crystal, symmetry, case, theory, calculated bandgap [eV], experimental value
orthorhombic LaLuO₃, -, +1% uniaxial strain along [100], HSE06 hybrid DFT, 6.29, "LaLuO3 (Pnma): optical gap = 5.6 eV (at an unstated temperature, on a single crystal)"
La₂Zr₂O₅Te₂, I4/mmm, -, r2SCAN meta-GGA, 1.28, -